First-principles data

- CuScSi₂As₄ (space group I-4, #82): DD-r2SCANH with spin-orbit coupling calculated E_gap 1.4 eV
- pyrite-type PdS₂: DFT (r2SCAN) calculated E_gap 0.0 eV; vs measured: PdS2 (Pbca): band gap = 0.7 eV
- MgGa2Te2 (space group I41/amd): hybrid DFT (HSE06) calculated E_gap 0.3 eV
- HgGe5Si2SbAs (space group Imm2): HSEsol calculated E_gap 0.0 eV
- BiAl₂InSb₂ (space group P3m1, #156): hybrid DFT (HSE06) (remark: without spin-orbit coupling) calculated E_gap 0.4 eV
- CdAg₂GeTe₄ (space group I-42m, #121): HSE06+D3 calculated E_gap 0.7 eV
- SiBCP (space group P3m1, #156): hybrid DFT (HSE06) calculated E_gap 2.0 eV
- Zn₁₇Na₂ (space group R-3m, #166): DFT (r2SCAN) calculated E_gap 0.0 eV